Calculated properties

Within PBE+D3(BJ), a nanosheet of Sb2Te3 in Pnma, No. 62 (2-layer) (remark: doubtful) is found to have a direction-averaged hole mass m_h (harmonic mean) of 0.664 m_e. Within PET-MAD-S 1.6+D3(BJ) (machine-learned potential), a silicon-on-phosphorus substitution (Si_P) in GaP in R-3m, No. 166 (+0.75% biaxial strain in the (0001) plane, 1/14 doping) is found to have a substitutional energy of 0.8 eV. Within optB86b-vdW, the (010) surface of CsHClF in Ima2 (10.3 Å film) (remark: doubtful: it includes the strain energy of another functional's geometry) is found to have a surface energy σ of 0.2 J/m². A neutral Si vacancy (3-fold site) in SiC in C2/m (48-atom cell, Si-rich) was studied in WC (remark: doubtful: it includes the strain energy of another functional's geometry), where its ΔE_f equals 2.9 eV. A thin (001)-oriented layer of Cu3Ni2 (~12 Å thick ({110} of the parent cubic lattice), outermost Cu replaced by Au) was studied in DFT-PBEsol, where its mean nearest-neighbor separation equals 2.469 Å, its z_max − z_min of the atomic positions equals 11.60 Å and its nearest-neighbour distance from a substitution site to the rest of the slab equals 2.618 Å. A selenium-on-arsenic substitution (Se_As) in ordered In0.5Ga0.5As0.5Sb0.5 in R3m, No. 160 (with 14.3% selenium) was studied in DFT-PBE, where its mean density of states in a window of roughly ±0.4 eV centred on E_F equals 0.144 states/eV per atom. The neutral silicon vacancy (V_Si) in NbSiC2 in R3m, No. 160 (28-atom simulation cell) was studied in DFT-r2SCAN, where its average nearest-neighbor outward relaxation at the defect site equals 0.367 Å and its largest atomic shift in the host crystal equals 0.411 Å. A bismuth-on-zinc substitution (Bi_Zn) in ordered Mg0.6Zn0.4O in R-3m, No. 166 (1 in every 14 substituted) was studied in PET-MAD-S 1.6 (machine-learned potential), where its substitutional energy equals 3.9 eV. A nanosheet of ordered Sn0.5Ge0.5S2 in P2/m, No. 10 (1L) was studied in DFT (LDA), where its theoretical minimum direct band gap equals 1.003 eV. Experiment gives PtCs2Cl6 (Fm-3m) a volume of 29.41 Å³/atom (diffraction). Within DFT-PBEsol, vacancy-ordered double perovskite PtCs2Cl6 is found to have a mean atomic volume of 29 Å³ per atom. Within DFT-r2SCAN, Pb3Ti2SnO9 in P4mm is found to have a theoretical width of the largest electronic gap close to E_F of 2.013 eV and a theoretical HOMO-LUMO energy gap ΔE_HL of 2.013 eV. A thin (100)-oriented layer of ordered Mg0.5Zn0.5F2 (~13 Å thick ({110} of the parent tetragonal lattice), outermost F replaced by Cl) was studied in HSE06@PBE, where its theoretical band-gap energy equals 2.8 eV. Within optB88-vdW, the neutral osmium vacancy (V_Os) in skutterudite Os4LaAs12 (34-atom simulation cell) is found to have a mean density of states in a window of roughly ±0.4 eV centred on E_F of 0.218 states/eV per atom. A thin (10-10)-oriented layer of CrTiSb2 (≈14-Å-thick layer) was studied in DFT-r2SCAN (remark: doubtful), where its magnetic moment equals 0.6 μB/atom. Within PBE+D3(BJ), a nanosheet of ScSbSTe2 in Cm, No. 8 (1L) is found to have a mean nearest-neighbor separation of 2.751 Å, a z_max − z_min of the atomic positions of 7.096 Å, a lattice constant a of 3.977 Å and a b lattice parameter of 7.024 Å. Within PBE+D3(BJ), a nanosheet of ordered MoSe1.5Te0.5 in Pmc21, No. 26 (1L) is found to have a mean nearest-neighbor separation of 2.561 Å, a z_max − z_min of the atomic positions of 3.565 Å, a lattice constant a of 3.337 Å and a b lattice parameter of 5.767 Å. Ta3SiGe4 in P-43m, No. 215 was studied in DFT-r2SCAN, where its mean atomic volume equals 24 Å³ per atom. When MoS2 (2H monolayer, P63/mmc) is measured, the ionisation energy is 6.02 eV (monolayer, UPS). A sheet of 3R-MoS2 in R3m (2 layers) was studied in DFT-r2SCAN (remark: doubtful), where its valence band maximum below the vacuum level equals 5.5 eV. Within SevenNet-l3i5 (machine-learned potential), Al2NiTa in I-4m2, No. 119 is found to have a mean atomic volume of 15 Å³ per atom. A hafnium-on-titanium substitution (Hf_Ti) in NbTiSi4 in F222, No. 22 (1 in every 6 substituted) was studied in PW91 (remark: doubtful: it includes the strain energy of another functional's geometry), where its substitutional energy equals 0.2 eV. Ga3AlB2AsSb5 in Cm was studied in PET-OMat-S (machine-learned potential), where its polycrystalline shear modulus in the Voigt-Reuss-Hill approximation equals 32.84 GPa, its E_VRH equals 82.62 GPa, its highest Γ-point phonon frequency of the simulation cell equals 500.4 cm^-1 and its E_mix (ref. Ga3Al3AsSb5 and Ga3B3AsSb5, both P1) equals 30.19 meV/atom. Within DFT-r2SCAN, the (11-20) surface plane of ordered Zr0.5Ti0.5C in R-3m, No. 166 (film 4.8 angstroms in thickness) is found to have a work function of 3.7 eV. Within DFT-PBEsol, ordered Mg0.6Cd0.4O in Immm, No. 71 is found to have a lattice constant a of 3.088 Å, a b lattice parameter of 4.437 Å, a length of lattice vector c of 15.86 Å, a crystallographic density D_x of 5.772 g cm⁻³, a mean nearest-neighbor separation of 2.139 Å and a shortest interatomic distance d_min of 2.090 Å. The neutral tellurium vacancy (V_Te) (next to 1 Pd and 2 Pt) in PdPtTe2Se2 in Pm, No. 6 (24-atom simulation cell) was studied in DFT-PBE, where its mean density of states in a window of roughly ±0.4 eV centred on E_F equals 0.420 states/eV per atom. Neutral titanium on the tantalum site (Ti_Ta) in TiTaSe4 in P-6m2, No. 187 (vs. pure elements, 24 atoms/cell) was studied in PBE+D3(BJ), where its ΔE_f equals -0.5 eV. ordered Sn0.5Ge0.5O2 in Pmmm, No. 47 was studied in HSE06@PBE, where its theoretical band-gap energy equals 2.6 eV. Within DFT-PBE, a tin-on-aluminum substitution (Sn_Al) in AlGaInAs3 in P3m1, No. 156 (1 in every 4 substituted) is found to have a lattice constant a of 4.216 Å, a length of lattice vector c of 10.29 Å, a ⟨d_NN⟩ (dopant site, 4-fold coordination) of 2.698 Å and a volume change per atom of 3.115 %. The neutral selenium vacancy (V_Se) in ordered TlGaSe0.5Te1.5 in Fmm2, No. 42 (32-atom simulation cell) was studied in HSE06@PBE, where its theoretical width of the largest electronic gap close to E_F equals 0.558 eV and its theoretical HOMO-LUMO energy gap ΔE_HL equals 0.558 eV. The (010) surface plane of MoPt2-type Pt2V (film 7.6 angstroms in thickness) was studied in revPBE, where its mean density of states in a window of roughly ±0.2 eV centred on E_F equals 1.121 states/eV per atom. Within revPBE, the (10-10) surface of WAl5 in P6322 (8.5 Å film) is found to have a work function of 3.9 eV. The (111) surface plane of CeB6 in Pm-3m, No. 221 (film 7.1 angstroms in thickness) was studied in DFT-PBEsol, where its largest local spin magnetic moment μ_spin equals 0.510 μB. A fluorine-on-nitrogen substitution (F_N) (site 4 of 6) in TiZrHfN3 in P3m1, No. 156 (with 16.7% fluorine) was studied in DFT (LDA), where its mean density of states in a window of roughly ±0.4 eV centred on E_F equals 0.443 states/eV per atom.